Computed values

Calculations on monoclinic Li<sub>3</sub>Cr<sub>2</sub>VO<sub>6</sub> [No. 12] with r²SCAN yield a volume of 9 Å³ per atom.
With r²SCAN, we obtain for hexagonal Hf<sub>5</sub>CSb<sub>3</sub> [No. 193] a volume of 19 Å³ per atom.
With r²SCAN, we obtain for orthorhombic GdMnO<sub>3</sub> (gadolinium manganite) [No. 62] a volume of 12 Å³ per atom. As measured, it has a volume of 11.59 Å³/atom (diffraction).
With r²SCAN, we obtain for Ca2Pd2Sb [Fdd2] a volume of 23 Å³ per atom.
With r²SCAN, we obtain for rhombohedral TbCuO<sub>2</sub> [No. 166] a volume of 16 Å³ per atom.
With r²SCAN, we obtain for Rb5YO4 [Pmmn] a volume of 25 Å³ per atom.
Calculations on monoclinic Ca<sub>3</sub>RhGa<sub>3</sub> [No. 12] with r²SCAN yield a volume of 23 Å³ per atom.
Calculations on monoclinic Cr<sub>3</sub>Nb<sub>5</sub>Se<sub>20</sub> [No. 6] with r2SCAN+rVV10 yield a volume of 22 Å³ per atom.
Calculations on orthorhombic ZnMnGeO<sub>4</sub> [No. 62] with HSE yield a volume of 12 Å³ per atom.
With HSEsol, we obtain for monoclinic Ca<sub>2</sub>ZnO<sub>3</sub> [No. 15] a volume of 13 Å³ per atom.
With r²SCAN, we obtain for orthorhombic TiNi<sub>2</sub>Cu [No. 59] a volume of 12 Å³ per atom.
Calculations on rhombohedral BiInSe<sub>3</sub> [No. 160] with r2SCAN+rVV10 yield a volume of 27 Å³ per atom.
Calculations on CdIn3AsTe4 [P1] with r2SCAN+rVV10 yield a volume of 34 Å³ per atom.
With r²SCAN, we obtain for tetragonal La<sub>2</sub>Y<sub>2</sub>O [No. 123] a volume of 27 Å³ per atom.
With r²SCAN, we obtain for HfSi2 [P6422] a volume of 16 Å³ per atom. In the lab, HfSi2 (Cmcm) shows a volume of 16.23 Å³/atom (diffraction).
Calculations on rhombohedral La<sub>3</sub>ScO<sub>6</sub> [No. 148] (no spin) with r²SCAN yield a volume of 17 Å³ per atom.
Calculations on hexagonal Lu<sub>4</sub>AlN<sub>3</sub> [No. 194] with r2SCAN+rVV10 yield a volume of 16 Å³ per atom.
Calculations on cubic Hf<sub>7</sub>MoO<sub>16</sub> [No. 225] with r2SCAN0 yield a volume of 11 Å³ per atom.
With r2SCAN+rVV10, we obtain for orthorhombic Ba<sub>3</sub>Pd<sub>4</sub>Bi<sub>4</sub> [No. 71] a volume of 27 Å³ per atom.
With r²SCAN, we obtain for triclinic Ni<sub>3</sub>Pt<sub>2</sub> [No. 2] a volume of 13 Å³ per atom.
Calculations on monoclinic MnSbS<sub>3</sub> [No. 12] with r2SCAN+rVV10 yield a volume of 22 Å³ per atom.
Calculations on cubic AcB<sub>6</sub> [No. 221] with r²SCAN yield a volume of 11 Å³ per atom.
With r²SCAN, we obtain for tetragonal BaCuSeF [No. 129] a volume of 20 Å³ per atom.
With r²SCAN, we obtain for doubly ordered perovskite NaYNiWO<sub>6</sub> a volume of 11 Å³ per atom. Measurements on NaYNiWO6 (P21) find a volume of 11.32 Å³/atom (300 K, diffraction).